[GGA-PBEsol] AuAsO4 [#15]: computed band gap = 1.90 eV
[mBJ] ordered Mg0.4Hg0.6Te [#119], (001) plane strained biaxially by +1.6%: computed band gap = 0.99 eV
[r²SCAN] Sc3Sb2Bi [#194]: computed band gap = 0.00 eV
[GLLB-SC] Nb2O5 (niobium pentoxide) [#12]: computed band gap = 5.09 eV [experiment: Nb2O5 (phase not stated): band gap = 3.4 eV (approximate)]
[HSE12s+SOC] Zn2GaMg [#51], uniaxial strain ε = +2% along [001]: computed band gap = 0.00 eV
[r²SCAN] BaLiZnAl [#160], keeping the BaCuZnAl lattice: computed band gap = 0.00 eV
[rSCAN] NiSi2 [Fm-3m], -1.5% biaxial strain in the (001) plane: computed band gap = 0.00 eV
[BLYP] Sc2IrCoGa4 [Amm2]: computed band gap = 0.00 eV
[HSE] Hf2MnCo3 [#166], (0001) biaxial strain, ε∥ = -1.5%, ε⊥ = 0: computed band gap = 0.00 eV
[BLYP] ScGe3O6H3 [#160], at p = 6 GPa: computed band gap = 1.77 eV
[r²SCAN] Nb3MoN4 [#187], (0001) plane strained biaxially by +0.5%: computed band gap = 0.00 eV
[rVV10] C40H60N2O6 [#2], at p = 4 GPa: computed band gap = 1.12 eV [experiment: C40H60N2O6 (P-1): optical gap = 1.91 eV (film, optical absorption)]
[r²SCAN] YPt5As [#123]: computed band gap = 0.00 eV
[M08-HX] Sr2CuCrO3S [#59], moments alternating up-down-up-down (remark: doubtful): computed band gap = 5.22 eV
[ωB97X] HgCd3S3Te [#156]: computed band gap = 4.33 eV
[GGA-PBEsol] CuMn2NbO6 [#146]: computed band gap = 0.57 eV
[rVV10] Pt2VS6 [#12], keeping the Pt2TaS6 lattice: computed band gap = 0.00 eV
[GW (G₀W₀@PBE)] BiSbS4 [P1], P1 order with 60% unlike pairs: computed band gap = 1.48 eV
[GGA-PBEsol] Sr2CoAl2O6 [#12]: computed band gap = 0.34 eV
[GLLB-SC] tetragonal scheelite bismuth vanadate, uniaxial strain ε = -3% along [001]: computed band gap = 3.38 eV
[PBEsol+SOC] PrNi5 [P6/mmm], +2.4% biaxial strain in the (0001) plane: computed band gap = 0.00 eV [experiment: unstrained PrNi5 (hexagonal, P6/mmm): band gap = 0 eV (a metal, no gap)]
[HSE] Sr2UCu2S5 [C2/m], +3% uniaxial strain along [001], other dimensions held: computed band gap = 1.56 eV
[HSE] HfCuGeSi [#129]: computed band gap = 0.00 eV
[HSE] AgInOS [P21/c]: computed band gap = 1.13 eV
[SCAN] MoReS4 [#187]: computed band gap = 0.00 eV
[mBEEF] NiSnBiSb [#6]: computed band gap = 0.00 eV
[r²SCAN] Fe2Ni9Sn [#123]: computed band gap = 0.00 eV
[HSE] La2Pt4GaAl3 [#115]: computed band gap = 0.00 eV
[HSE] KPdF3 [Pm-3m]: computed band gap = 0.00 eV
[LDA] Mg2Pt9Ir [#123]: computed band gap = 0.00 eV
[HSE12s] Au5SnAs2 [#71]: computed band gap = 0.00 eV
[vdW-DF2] PtSe2 (platinum diselenide) [#166] (remark: doubtful: the gap is so narrow that the bands may be crossed or inverted): computed band gap = 0.04 eV [experiment: PtSe2 (1T, P-3m1): band gap = 0.62 eV (film, bilayer, scanning tunneling spectroscopy)]